NbO4W (space group Cmmm)
functional: DFT-PBEsol
formation energy: -2.26 eV/atom

silicon carbide (SiC) (space group P63/mmc)
functional: DFT (LDA)
formation energy: 0.36 eV/atom
experiment: SiC (cubic, beta, F-43m): formation enthalpy = -65.3 kJ/mol (298.15 K)

Cs4S5V2 (space group Cm)
functional: DFT-PBE
remark: doubtful: it includes the strain energy of another functional's geometry
formation energy: -1.08 eV/atom

NiRu3 (space group Immm)
functional: TPSS
remark: doubtful: it includes the strain energy of another functional's geometry
formation energy: 0.33 eV/atom

CdHgS3Zn (space group Imm2)
functional: revTPSS
remark: doubtful: it includes the strain energy of another functional's geometry
formation energy: -0.42 eV/atom

tantalum arsenide (TaAs) (space group I41md)
functional: LAK
remark: doubtful: it includes the strain energy of another functional's geometry
formation energy: -0.49 eV/atom

Si4TaTi (space group F222)
functional: optB88-vdW
remark: doubtful: it includes the strain energy of another functional's geometry
formation energy: -0.39 eV/atom

GeSi4Sn (space group Cm)
functional: LAK
remark: doubtful: it includes the strain energy of another functional's geometry
formation energy: 0.23 eV/atom

Ca2EuNi6Zn9 (space group P6/mmm)
functional: PBE+U
formation energy: -0.30 eV/atom

AgNiO4 (space group Amm2)
functional: DFT-PBEsol
formation energy: -0.05 eV/atom

GaK8NbO8 (space group C2/m)
functional: DFT-r2SCAN
remark: doubtful: it includes the strain energy of another functional's geometry
formation energy: -1.60 eV/atom

N3Sc2Y (space group P-3m1)
functional: DFT-PBEsol
formation energy: -1.98 eV/atom

HfN8Si5 (space group I-4)
functional: PET-MAD-S 1.6 (machine-learned potential)
formation energy: -1.20 eV/atom

AuGaSeTe (space group I212121)
functional: DFT-PBE
remark: doubtful: it includes the strain energy of another functional's geometry
formation energy: -0.27 eV/atom

Nb2ReTi (space group P2/m)
functional: DFT-r2SCAN
remark: doubtful: it includes the strain energy of another functional's geometry
formation energy: -0.18 eV/atom

TiSi2C3 (space group P63mc)
functional: rSCAN
remark: doubtful: it includes the strain energy of another functional's geometry
formation energy: -0.24 eV/atom

Zr2CN (space group Fmmm)
functional: DFT (LDA)
formation energy: -1.75 eV/atom

AlN6Sc5 (space group P-6m2)
functional: r2SCAN+rVV10
formation energy: -1.97 eV/atom

As2Mg2MnO9 (space group I4cm)
functional: PBE+U
formation energy: -2.06 eV/atom

B27 iron monoboride, moments aligned ferromagnetically
functional: DFT-PBE
formation energy: -0.37 eV/atom
experiment: FeB (Pnma): formation enthalpy = -73 kJ/mol (quoted from thermochemical reference data)

Co3Ge2SiTi3 (space group P-6)
functional: RPBE
remark: doubtful: it includes the strain energy of another functional's geometry
formation energy: -0.59 eV/atom

GaIn3S2Se2 (space group R3m)
functional: PBEsol+D3(BJ)
remark: doubtful: it includes the strain energy of another functional's geometry
formation energy: -0.53 eV/atom

cubic perovskite potassium lead tribromide
functional: DFT-PBEsol
formation energy: -1.28 eV/atom

AlBInN3 (space group P3m1)
functional: PET-OMat-S (machine-learned potential)
formation energy: -0.38 eV/atom

AsIn3Sb2 (space group Imm2)
functional: DFT-PBE
formation energy: -0.16 eV/atom

NiAs-type molybdenum mononitride (space group P63/mmc)
functional: MACE-MPA-0 (machine-learned potential)
formation energy: -0.19 eV/atom
experiment: MoN (phase not stated): formation enthalpy = -17 kcal/mol, or -0.369 eV/atom

ordered Ta0.5Nb0.5C (space group P-3m1)
functional: SCAN
remark: doubtful: it includes the strain energy of another functional's geometry
formation energy: -0.65 eV/atom

Ge3S2Se (space group P-3m1)
functional: LAK
remark: doubtful: it includes the strain energy of another functional's geometry
formation energy: -0.02 eV/atom

IMoP (space group P-6m2)
functional: rev-vdW-DF2
formation energy: 0.06 eV/atom

O6Pb2ReTi (space group Fm-3m)
functional: DFT-r2SCAN
remark: doubtful: it includes the strain energy of another functional's geometry
formation energy: -1.92 eV/atom

H2Li2OTe (space group Pm)
functional: MACE-MPA-0 (machine-learned potential)
remark: doubtful: it includes the strain energy of another functional's geometry
formation energy: -0.99 eV/atom

HgPbSSe (space group P3m1)
functional: DFT-PBE
formation energy: -0.27 eV/atom